Simulation summary

Task: estimate the r2SCAN result for Ti2VMoN2 (Imm2, #44) (uniaxially strained by -1% along [001]).
Answer: unit-cell edge length a 4.035 Å, unit-cell parameter b 4.256 Å, lattice parameter c 8.261 Å, density 6.336 g/cm^3, mean NN distance 1.996 Å and minimum first-shell distance around Ti 2.005 Å

Q: What does r2SCAN give for ordered Cd0.4Zn0.6S0.4Se0.6 (Imm2, #44) (uniaxially strained by -2.25% along [010])?
A: The unit-cell edge length a is 4.029 Å, the unit-cell parameter b is 3.958 Å, the lattice parameter c is 29.41 Å, the density is 5.114 g/cm^3, the mean NN distance is 2.456 Å and the minimum first-shell distance around S is 2.360 Å.

Task: estimate the r2SCAN result for InGa2P3 (Cmc21) (+2.4% biaxial strain in the (100) plane).
Answer: unit-cell edge length a 3.890 Å, unit-cell parameter b 21.06 Å, lattice parameter c 6.664 Å, density 4.224 g/cm^3, mean NN distance 2.419 Å and minimum first-shell distance around P 2.391 Å

Task: estimate the r2SCAN result for In4PAsSb2 (Cm).
Answer: unit-cell edge length a 14.77 Å, unit-cell parameter b 4.442 Å, lattice parameter c 7.692 Å, density 5.404 g/cm^3, mean NN distance 2.655 Å and β (conventional cell) 100.0 degrees

Q: What does r2SCAN give for ordered AlSb0.75As0.25 (R-3m, #166) (pressurized to 6 GPa)?
A: The unit-cell edge length a is 3.808 Å, the lattice parameter c is 39.32 Å, the density is 5.530 g/cm^3, the mean NN distance is 2.706 Å, the minimum first-shell distance around Al is 2.609 Å and the maximum first-shell Al–neighbour separation r_max is 2.822 Å.

Q: What does r2SCAN give for Ba2CoGa (R3m) (-0.5% uniaxial strain along [11-20])?
A: The unit-cell edge length a is 4.297 Å, the lattice parameter c is 26.80 Å, the density is 4.708 g/cm^3, the mean NN distance is 2.889 Å, the minimum first-shell distance around Co is 2.473 Å and the maximum first-shell Co–neighbour separation r_max is 2.481 Å.

Q: What does r2SCAN give for Ag2SbAlTe4 (I-4, #82)?
A: The unit-cell edge length a is 6.502 Å, the lattice parameter c is 12.87 Å, the density is 5.342 g/cm^3 and the mean NN distance is 2.724 Å.

Q: What does r2SCAN give for CaMgAg2 (C2/m, #12)?
A: The unit-cell edge length a is 8.226 Å, the unit-cell parameter b is 4.754 Å, the lattice parameter c is 5.430 Å, the density is 5.086 g/cm^3, the mean NN distance is 2.875 Å and the average distance from Ag to its 10 nearest neighbors is 3.031 Å.

In the lab, CaSO4 (Cmcm) shows a = 6.995, b = 6.245, c = 6.993 Å (diffraction, on the paper's own axes). In the lab, unstrained CaSO4 (anhydrite, Cmcm) shows a density of 2.98 g/cm³.
Task: estimate the r2SCAN result for anhydrite (calcium sulphate) (uniaxially strained by +1.6% along [100]).
Answer: unit-cell edge length a 7.118 Å, unit-cell parameter b 6.181 Å, lattice parameter c 7.009 Å, density 2.933 g/cm^3, mean NN distance 1.624 Å and minimum first-shell distance around S 1.479 Å

Task: estimate the r²SCAN+D3(BJ) result for ordered ZrS2Br1.5Cl0.5 (P1, #1).
Answer: unit-cell edge length a 6.665 Å, unit-cell parameter b 6.839 Å, lattice parameter c 7.135 Å, density 3.776 g/cm^3, mean NN distance 2.409 Å and average distance from Zr to its 8 nearest neighbors 2.666 Å

Q: What does PBEsol give for Dy2CuAu (Fm-3m, #225)?
A: The unit-cell edge length a is 6.993 Å, the density is 11.37 g/cm^3, the mean NN distance is 3.028 Å, the minimum first-shell distance around Au is 3.028 Å and the maximum first-shell Au–neighbour separation r_max is 3.028 Å.

Q: What does HSE06 give for ordered IrSbTe0.25Se0.75 (R3, #146)?
A: The unit-cell edge length a is 8.873 Å, the lattice parameter c is 10.74 Å, the density is 11.02 g/cm^3, the mean NN distance is 2.582 Å and the average distance from Ir to its 6 nearest neighbors is 2.596 Å.

Task: estimate the r2SCAN result for ZrAuIn (F-43m, #216).
Answer: unit-cell edge length a 6.470 Å, density 9.884 g/cm^3, mean NN distance 2.802 Å, minimum first-shell distance around In 2.802 Å and maximum first-shell In–neighbour separation r_max 2.802 Å

Q: What does r2SCAN give for LaRuGe3 (I4mm, #107)?
A: The unit-cell edge length a is 4.435 Å, the lattice parameter c is 10.14 Å, the density is 7.621 g/cm^3 and the mean NN distance is 2.569 Å.

Experiment gives AgCu2PS4 (Pmn21) a = 7.632, b = 6.292, c = 6.176 Å (single crystal, 293 K, single-crystal X-ray diffraction, on the paper's own axes).
Task: estimate the r2SCAN result for AgCu2PS4 (Pmn2_1, #31) (+1.6% biaxial strain parallel to (001)).
Answer: unit-cell edge length a 7.756 Å, unit-cell parameter b 6.368 Å, lattice parameter c 6.109 Å, density 4.339 g/cm^3, mean NN distance 2.193 Å and minimum first-shell distance around P 2.082 Å

Q: What does r2SCAN give for Ba4PI4Br (C2/m) (-0.8% biaxial strain in the (100) plane)?
A: The unit-cell edge length a is 21.48 Å, the unit-cell parameter b is 4.805 Å, the lattice parameter c is 9.200 Å, the density is 4.224 g/cm^3, the mean NN distance is 3.340 Å and the minimum first-shell distance around I is 3.399 Å.

As measured, Ag2SiS3 (monoclinic, P21/c) has a density of 4.3988 g/cm³ (calculated from X-ray cell).
Q: What does r2SCAN give for Ag2SiS3 (Cc, #9)?
A: The unit-cell edge length a is 6.604 Å, the unit-cell parameter b is 12.34 Å, the lattice parameter c is 6.427 Å, the density is 4.442 g/cm^3, the mean NN distance is 2.245 Å and the β (conventional cell) is 104.0 degrees.

Experimentally, CsLaS2O8 (monoclinic, P21/c) has a density of 4.13 g/cm³ (calculated from X-ray cell).
Task: estimate the r2SCAN result for CsLaS2O8 (P-3m1, #164).
Answer: unit-cell edge length a 5.640 Å, lattice parameter c 8.698 Å, density 3.216 g/cm^3 and mean NN distance 1.707 Å

Task: estimate the r2SCAN result for CsIrS2 (R-3m, #166).
Answer: unit-cell edge length a 3.762 Å, lattice parameter c 21.93 Å, density 7.212 g/cm^3 and mean NN distance 2.662 Å

In experiments on GeTe (R3m), the density is 6.14 g/cm³.
Q: What does r²SCAN+rVV10 give for germanium monotelluride (GeTe) (P3m1, #156)?
A: The unit-cell edge length a is 3.942 Å, the lattice parameter c is 4.589 Å, the density is 5.383 g/cm^3, the mean NN distance is 2.748 Å and the average distance from Ge to its 3 nearest neighbors is 2.748 Å.

In the lab, SnTe (cubic, Fm-3m) at ambient pressure shows a density of 6.445 g/cm³ (298 K).
Task: estimate the r²SCAN+rVV10 result for tin(II) telluride (SnTe) (Pnma, #62) (pressurized to 1 GPa).
Answer: unit-cell edge length a 12.10 Å, unit-cell parameter b 4.399 Å, lattice parameter c 4.672 Å, density 6.579 g/cm^3, mean NN distance 2.938 Å and minimum first-shell distance around Sn 2.938 Å

Task: estimate the r2SCAN result for AgInCl4 (I-4, #82) (pressurized to 3 GPa).
Answer: unit-cell edge length a 5.292 Å, lattice parameter c 10.79 Å, density 4.005 g/cm^3, mean NN distance 2.397 Å, minimum first-shell distance around In 2.372 Å and maximum first-shell In–neighbour separation r_max 2.372 Å

Task: estimate the r2SCAN result for Mg3SnS2Te2 (P3m1, #156) (pressurized to 6 GPa).
Answer: unit-cell edge length a 4.056 Å, lattice parameter c 14.83 Å, density 4.015 g/cm^3, mean NN distance 2.540 Å and ⟨dNN⟩ (Mg site, 4-fold coordination) 2.514 Å

Task: estimate the r2SCAN result for BaHfBi2 (R-3m, #166) (-2% biaxial strain parallel to (0001)).
Answer: unit-cell edge length a 4.368 Å, lattice parameter c 24.32 Å, density 9.098 g/cm^3, mean NN distance 3.130 Å, minimum first-shell distance around Ba 3.488 Å and maximum first-shell Ba–neighbour separation r_max 3.488 Å

Q: What does r2SCAN give for HgZn3Se2Te2 (P3m1) (+3% uniaxial strain along [11-20])?
A: The unit-cell edge length a is 4.224 Å, the lattice parameter c is 13.97 Å, the density is 6.106 g/cm^3, the mean NN distance is 2.562 Å, the minimum first-shell distance around Te is 2.616 Å and the maximum first-shell Te–neighbour separation r_max is 2.774 Å.

Task: estimate the r2SCAN result for Mg4ZnGa (P4/mmm, #123).
Answer: unit-cell edge length a 3.245 Å, lattice parameter c 11.16 Å, density 3.281 g/cm^3 and mean NN distance 2.857 Å

Q: What does r2SCAN give for Ba2Zn4Bi3P (C222) (+3% biaxial strain in the (001) plane)?
A: The unit-cell edge length a is 7.377 Å, the unit-cell parameter b is 10.82 Å, the lattice parameter c is 6.830 Å, the density is 7.273 g/cm^3, the mean NN distance is 2.873 Å and the minimum first-shell distance around P is 2.629 Å.

Task: estimate the r²SCAN+D3(BJ) result for BiSbAs2 (R3m, #160) (uniaxially strained by -1% along [1-100]).
Answer: unit-cell edge length a 3.988 Å, lattice parameter c 24.18 Å, density 7.139 g/cm^3, mean NN distance 2.733 Å, minimum first-shell distance around As 2.701 Å and maximum first-shell As–neighbour separation r_max 2.772 Å

Q: What does r2SCAN give for Au2AgZn (P4/mmm) (at 6 GPa)?
A: The unit-cell edge length a is 2.972 Å, the density is 14.87 g/cm^3, the mean NN distance is 2.714 Å, the minimum first-shell distance around Ag is 2.868 Å, the maximum first-shell Ag–neighbour separation r_max is 2.972 Å and the volumetric strain is -4.029 %.

Task: estimate the r2SCAN result for ordered Ba0.25Sr0.75O (Pm-3m, #221) (pressurized to 4 GPa).
Answer: unit-cell edge length a 5.205 Å, density 5.467 g/cm^3, mean NN distance 2.602 Å, minimum first-shell distance around Sr 2.602 Å, maximum first-shell Sr–neighbour separation r_max 2.602 Å and volumetric strain -4.066 %

Task: estimate the HSE06 result for ordered Mg0.25Cd0.5Hg0.25S0.25Se0.75 (Pm, #6).
Answer: unit-cell edge length a 7.367 Å, unit-cell parameter b 4.281 Å, lattice parameter c 7.394 Å, density 5.422 g/cm^3, mean NN distance 2.571 Å and β (conventional cell) 109.3 degrees

Q: What does r2SCAN give for GaAl2P2As (P3m1, #156) (+0.75% biaxial strain parallel to (0001))?
A: The unit-cell edge length a is 3.943 Å, the lattice parameter c is 9.548 Å, the density is 3.365 g/cm^3, the mean NN distance is 2.384 Å, the minimum first-shell distance around As is 2.429 Å and the maximum first-shell As–neighbour separation r_max is 2.452 Å.